Calculations on FeCo5Ni2(100) surface in I4/mmm (6.9-Å-thick slab) with WC yield an electron work function of 4.29 eV.
With r2SCAN+rVV10, we obtain for KLi2As in Pmmn a calculated largest energy gap near the Fermi level of 1.152 eV and a calculated energy separation between the highest filled and lowest empty states of 1.152 eV.
With AM05, we obtain for LiBa3Ru2O9 in P-3m1 an electronic density of states near the Fermi level (within about 0.4 eV) of 0.628 states/eV per atom.
Calculations on a selenium dopant on a nickel site (Se(Ni)) in spinel nickel germanate (dopant: Se, 12.5%) with DFT (r2SCAN) yield a mean distance between the dopant and its 6 nearest neighbours of 2.282 Å and a per-atom volume change ΔV/V_0 of 4.994 %.
Calculations on a neutral In vacancy in In2GaAlAs4 in P-4m2 (32-atom cell) with DFT (r2SCAN) yield an average outward relaxation of the first-neighbor shell around the defect of -0.255 Å and a maximum host-atom displacement Δr_max of 0.266 Å.
Calculations on lithium gallate(110) surface in I-42d (4.7-Å-thick slab) with MACE-MPA-0 (machine-learned potential) yield a surface formation energy of 1.20 J/m².
Calculations on RaAg2SnSe4(001) surface in I222 (8.5-Å-thick slab) with HISS yield a calculated smallest direct gap of 2.356 eV.
With r2SCAN+D3(BJ)-ATM, we obtain for a neutral Sr vacancy in SrMgRh4 in F-43m (24-atom cell) an electronic density of states near the Fermi level (within about 0.4 eV) of 1.018 states/eV per atom.
Calculations on VOF2 in P21/c with hybrid DFT (HSE06) yield a calculated energy separation between the highest filled and lowest empty states of 3.173 eV and a largest local magnetic moment (spin contribution) of 0.807 μB.
Calculations on a neutral vacant phosphorus site (Vac(P)) (site 2 of 3) in Ga6P3As2Sb in Pm (24-atom supercell, elemental reference states) with DFT-PBEsol yield a formation enthalpy of 2.78 eV.
Calculations on Rh substituting for Hf in HfO2 in P42/nmc (1 in 8) with MACE-MPA-0 (machine-learned potential) yield an energy of substitution of 9.69 eV.
With HSE06+D3(BJ), we obtain for a sheet of V2SnPt2Se10 in Cm (2 layers) a net spin moment of 0.13 μ_B/atom.
Calculations on a neutral Pt vacancy (site 1 of 5) in Sc3HfPt12 in P4/mmm (32-atom cell) with DFT (r2SCAN) yield an average outward relaxation of the first-neighbor shell around the defect of -0.017 Å and a maximum host-atom displacement Δr_max of 0.026 Å.
Calculations on W2SeTe3 in P2/m with rVV10 yield a calculated smallest direct gap of 0.844 eV.
Calculations on B4PAs2Sb in Cm with DFT (r2SCAN) yield a V/N of 14.2 A^3/atom.
Calculations on Fe substituting for Cu in CuCNS in P63mc (1 in 8) with hybrid DFT (HSE06) yield a calculated largest energy gap near the Fermi level of 2.379 eV, a calculated energy separation between the highest filled and lowest empty states of 2.379 eV, a net spin magnetisation per cell of 3 μB and a largest local magnetic moment (spin contribution) of 2.698 μB. Measurements on undoped CuCNS (P63mc) find a band gap of 3.6 eV.
Calculations on BaSr2CrF8(110) surface in P-1 (7.1-Å-thick slab) with DFT (r2SCAN) yield an IP of 4.77 eV.
With N12, we obtain for Hf2Zr4S3 in P-1 a calculated E_gap of 0.00 eV.
With HISS, we obtain for the (010) surface of In4GaP4As in Imm2 (4.1 Å film) a calculated E_gap of 2.31 eV.
With DFT-PBEsol, we obtain for Au2Ag6Sb(010) surface in Immm (17.4-Å-thick slab) an electron work function of 4.23 eV.
With DFT (r2SCAN), we obtain for P substituting for S (next to 5 Pb and 1 Sn) in Pb4SnS5 in C2/m (1 in 15) (remark: doubtful) an energy of substitution of 1.36 eV.
Calculations on ZnTa2SO5 in P1 (dopant pair: middle) with DFT-PBEsol (remark: doubtful: the reference from which the result counts may be unsound) yield a pair interaction energy (negative = attractive) of 0.122 eV.
With r2SCAN+D4+SOC, we obtain for BaMgS2 in Pmmn an electron effective mass m* of 0.49 m_0.
Calculations on a neutral vacant lanthanum site (Vac(La)) in La2CrGa6 in Fm-3m (36-atom simulation cell) with hybrid DFT (HSE06) (remark: not the ground state; doubtful) yield a net spin magnetisation per cell of 10.44 μB and a largest local magnetic moment (spin contribution) of 3.202 μB.
Calculations on CaZnP in C2/m with PET-OMat-S (machine-learned potential) yield a K_0 of 56 GPa.
With r2SCAN+D3(BJ), we obtain for an iodine dopant on a tellurium site (I(Te)) in 1T-silicon ditelluride (substituted fraction x = 1/36) an energy of substitution of -0.68 eV.
Calculations on RbAuO2 in P21/m with DFT (r2SCAN) yield a V/N of 21.6 A^3/atom. As measured, RbAuO2 (Cmcm) has a volume of 20.89 Å³/atom (diffraction).
With DFT (r2SCAN), we obtain for a neutral antimony antisite on the phosphorus site (Sb(P)) in La2Ni2SbP in P-6m2 (24-atom simulation cell) an electronic density of states near the Fermi level (within about 0.4 eV) of 0.526 states/eV per atom.
With r2SCAN+rVV10, we obtain for ScZrPd6 in P4/mmm (remark: doubtful) an electronic density of states near the Fermi level (within about 0.4 eV) of 0.300 states/eV per atom.
Calculations on molybdenum on a lattice site (Mo(Si)) in silicon (substituted fraction x = 1/54) with hybrid DFT (HSE06) yield a calculated largest energy gap near the Fermi level of 1.352 eV, a calculated energy separation between the highest filled and lowest empty states of 1.352 eV, a net spin magnetisation per cell of 2 μB and a largest local magnetic moment (spin contribution) of 1.201 μB. In the lab, undoped Si (diamond structure, Fd-3m) shows a band gap of 1.12 eV.
With DFT (r2SCAN), we obtain for La2Y2O in P4/mmm an electronic density of states near the Fermi level (within about 0.4 eV) of 0.938 states/eV per atom.
With optB86b-vdW+SOC, we obtain for UCuSb2(100) surface in P4/nmm (8.6-Å-thick slab) an electronic density of states near the Fermi level (within about 0.2 eV) of 1.746 states/eV per atom, a largest local magnetic moment (spin contribution) of 1.832 μB and a largest absolute orbital contribution to an atom's magnetic moment of 2.814 μB.